Computed values

crystal  space group  method  volume [Å³ per atom]  lab value
lithium magnesium phosphate  Pnma  DFT-HSE06  10  volume 10.05 Å³/atom (diffraction)
EuMg2Sb2  P-3m1  DFT-PBEsol  28  volume 29.49 Å³/atom (diffraction)
beta-triniobium octabromide  -  MS2  27  volume 25.64 Å³/atom (diffraction)
CsHoZnTe3  Cmcm  DFT-PBE  37  volume 35.31 Å³/atom (153 K, diffraction)
tungsten oxytetrachloride  I4  revPBE  52  volume 23.94 Å³/atom (diffraction)
Bi12GeO20  I23  DFT-r2SCAN  16  volume 15.82 Å³/atom (diffraction)
Ti3O5(OH)2  C2/m  DFT-HSE06  12  volume 11.31 Å³/atom (300 K, diffraction)
ilmenite sodium bismuthate  R-3  DFT-HSE06  14  volume 14.30 Å³/atom (diffraction)
AlBr3  P21/c  revPBE+D3  32  volume 33.86 Å³/atom (diffraction)
β-uranium trioxide  -  AM05  15  UO3 (Pm-3m): volume 17.82 Å³/atom (diffraction)
tetragonal bismuth oxybromide  -  r2SCAN0  22  volume 20.64 Å³/atom (diffraction)
DyCuGe  P63mc  DFT-HSE06  19  -
CdI2-type zirconium diselenide  -  vdW-DF-cx  25  -
β-manganese sulfide  -  rev-vdW-DF2  20  volume 21.95 Å³/atom (diffraction)
tetragonal CsPb2Br5  I4/mcm  HSE06+D3  33  -
InI  Cmcm  DFT-HSE06  39  volume 37.20 Å³/atom (diffraction)